Calculated properties

vacancy-ordered double perovskite Br6Rb2Sn (ε_biax = -2.25% in the (001) plane) was studied in r2SCAN meta-GGA, where its density equals 4.205 g/cm³, its mean distance to the nearest neighbour equals 2.861 Å, its shortest distance from Rb to its first shell of neighbours equals 3.718 Å, its longest distance from Rb to its first shell of neighbours equals 3.803 Å and its strain normal to the (001) plane equals 2.261 %.
An ultrathin sheet of MoTe2 (biaxially strained in plane by +6%) was studied in DFT (PBE), where its electron affinity equals 4.5 eV.
Co3NiSi8 (Pmmm) (under uniaxial strain of +3% in the [001] direction) was studied in PW91, where its density of states within about 0.4 eV of the Fermi level equals 0.281 states/eV per atom.
Within DFT (PBE), AgCo (P-6m2) (under uniaxial strain of -3% in the [11-20] direction) is found to have a calculated band gap of 0.0 eV.
ordered Hf0.75Ti0.25O2 (P-4m2) was studied in DFT (PBE), where its volume equals 11 Å³/atom.
Within MACE-MPA-0 (machine-learned potential), HfO7SnSr3 (I4mm) (ε_biax = +1.5% in the (001) plane) is found to have a volume of 15 Å³/atom.
Within MACE-MPA-0 (machine-learned potential), AlAs is found to have a volume of 23 Å³/atom. As measured, it has a volume of 22.67 Å³/atom (diffraction).
Within HSE06@PBE, Rb2S3 (Cmc21) is found to have a calculated band gap of 2.3 eV.
Within DFT (PBE), ordered Hf0.4Zr0.6C (R-3m) (ε_biax = -1% in the (10-10) plane) is found to have a volume of 13 Å³/atom.
Within PET-OMat-S (machine-learned potential), F6PdPt (R-3) is found to have a shear modulus (Hill average) of 18.18 GPa, a Young's modulus (Hill average) of 46.35 GPa, an elastic constant C11 of 51.65 GPa, an elastic constant C12 of 12.22 GPa, an elastic constant C13 of 32.96 GPa and an elastic constant C33 of 69.91 GPa.
ordered Rb0.5Li0.5NbO3 (R3) was studied in MACE-MPA-0 (machine-learned potential) (remark: without LO-TO splitting), where its highest zone-center phonon equals 755 cm-1.
Within DFT (PBE), ordered GaAs0.6Sb0.4 (R3m) (at 4 GPa) is found to have a volume of 25 Å³/atom.
AsInO4 (Cmcm) was studied in DFT (PBE), where its calculated band gap equals 1.9 eV.
Ni3Pd2 (I4/mmm) was studied in DFT (PBEsol), where its calculated band gap equals 0.0 eV.
Co2FeZn (P4/mmm) was studied in DFT (PBE), where its density equals 8.473 g/cm³, its mean distance to the nearest neighbour equals 2.459 Å, its lattice constant a equals 2.865 Å and its mean distance from the Zn site to its 8 nearest neighbours equals 2.518 Å.
Au was studied in SevenNet-0 (machine-learned potential), where its volume equals 18 Å³/atom. Measurements on it find a volume of 16.88 Å³/atom (293 K, diffraction).